DFT results

With BEEF-vdW, we obtain for orthorhombic SrMg3S4 (Cmmm, No. 65) an atomic volume of 20.5 Å³/atom.

Calculations on monoclinic ordered Sr0.75Ca0.25Se2 (P2, No. 3) with PBEsol yield an atomic volume of 27.2 Å³/atom.

With MACE-MPA-0 (machine-learned potential), we obtain for GaPO4 (F-43m) an atomic volume of 19.2 Å³/atom. As measured, GaPO4 (P3121) has a volume of 12.60 Å³/atom (173 K, diffraction).

With r2SCAN, we obtain for rhombohedral Cd2Sc3InO8 (R-3m, No. 166) an atomic volume of 13.2 Å³/atom.

With r2SCAN+rVV10, we obtain for cubic ordered Ba0.75Sr0.25O (Pm-3m, No. 221) an atomic volume of 20.1 Å³/atom.

With PBEsol, we obtain for chalcopyrite copper gallium diselenide (pressure: 2 GPa) an atomic volume of 21.0 Å³/atom. As measured, CuGaSe2 (I-42d) at ambient pressure has a volume of 21.76 Å³/atom (293 K, diffraction).

With optPBE-vdW, we obtain for rock-salt GaTe (Fm-3m) (+0.75% biaxial strain in the (001) plane) an atomic volume of 26.9 Å³/atom. Experiment gives unstrained GaTe (C2/m) a volume of 29.94 Å³/atom (diffraction).

With r2SCAN, we obtain for rhombohedral ordered Ga0.25Al0.75N (R-3m, No. 166) an atomic volume of 8.5 Å³/atom.

Calculations on AgHSe (Aem2) (+3% biaxial strain in the (100) plane) with optB88-vdW yield an atomic volume of 21.3 Å³/atom.

Calculations on hexagonal Nb4InC2O (P-6m2, No. 187) with r2SCAN yield an atomic volume of 13.7 Å³/atom.

Calculations on trigonal ordered CdSe0.5Te0.5 (P3m1, No. 156) with LDA yield an atomic volume of 29.7 Å³/atom.

With rev-vdW-DF2, we obtain for rhombohedral Ru2CoAl4 (R-3m, No. 166) an atomic volume of 14.2 Å³/atom.

With BEEF-vdW, we obtain for hexagonal NaAgSe (P6_3/mmc, No. 194) an atomic volume of 23.6 Å³/atom.

With LDA, we obtain for rhombohedral titanium diselenide (R3m, No. 160) an atomic volume of 20.2 Å³/atom. In experiments on TiSe2 (P-3m1), the volume is 21.60 Å³/atom (diffraction).

Calculations on CoO (Cmc21) with MACE-MPA-0 (machine-learned potential) (remark: doubtful: it relaxed to a cell whose proportions differ from the given one's by over 8%) yield an atomic volume of 12.4 Å³/atom. As measured, CoO (Fm-3m) has a volume of 9.68 Å³/atom (diffraction).

With PBEsol, we obtain for cubic YGa3 (Pm-3m, No. 221) an atomic volume of 18.6 Å³/atom.

With LDA, we obtain for tetragonal CaPdAl6 (P4/mmm, No. 123) an atomic volume of 18.6 Å³/atom.

With SevenNet-l3i5 (machine-learned potential), we obtain for orthorhombic Ta2MoB4 (Immm, No. 71) an atomic volume of 10.3 Å³/atom.

Calculations on rhombohedral PbGe3 (R3m, No. 160) with r2SCAN yield an atomic volume of 27.3 Å³/atom.

With PBEsol, we obtain for monoclinic CsH2N (P2_1/m, No. 11) an atomic volume of 17.2 Å³/atom.

Calculations on cubic indium monoselenide (F-43m, No. 216) with r2SCAN+D3(BJ) yield an atomic volume of 34.0 Å³/atom.

Calculations on Mg2Zn4S3Se3 (P2/m) with PBEsol yield an atomic volume of 17.8 Å³/atom.

With PBEsol, we obtain for orthorhombic CsAuMgTe2 (Cmme, No. 67) ((010) in-plane biaxial strain of -3%) an atomic volume of 33.2 Å³/atom.

With PBEsol, we obtain for orthorhombic ordered GdCoSi0.5Ge2.5 (Amm2, No. 38) an atomic volume of 16.9 Å³/atom.

Calculations on tetragonal Zr4PdAg (P4/mmm, No. 123) with HSE06 yield an atomic volume of 20.7 Å³/atom.

Calculations on trigonal MgCd2S3 (P-3m1, No. 164) with HSE06 yield an atomic volume of 19.4 Å³/atom.

Calculations on trigonal LaZrCo2Si2 (P-3m1, No. 164) with r2SCAN yield an atomic volume of 17.7 Å³/atom.

Calculations on orthorhombic Li3Cl2At (Imm2, No. 44) ((001) in-plane biaxial strain of -1.2%) with HISS yield an atomic volume of 24.6 Å³/atom.

With HISS, we obtain for rhombohedral ordered Ga0.8Al0.2As0.6Sb0.4 (R3m, No. 160) an atomic volume of 24.8 Å³/atom.

Calculations on monoclinic CuInTeS (Cc, No. 9) with BEEF-vdW yield an atomic volume of 26.8 Å³/atom.

With r2SCAN, we obtain for trigonal MgHg2Zn3Te6 (P3m1, No. 156) (uniaxial strain ε = -1.2% along [0001]) an atomic volume of 31.5 Å³/atom.

Calculations on cubic boron arsenide (pressure: 12 GPa) with GFN1-xTB (tight binding) yield an atomic volume of 12.2 Å³/atom. Experiment gives BAs (F-43m) at ambient pressure a volume of 13.63 Å³/atom (diffraction).